* KAgMnO$_{2}$ (space group Ama2): PBE+U atomic volume 16.9 Å³/atom
* barium monosilicide (BaSi) (space group Cmcm), (001) biaxial strain, ε = -1.5%: SevenNet-0 (machine-learned potential) atomic volume 31.3 Å³/atom; vs experiment: unstrained BaSi (Cmcm): volume = 30.97 Å³/atom (diffraction)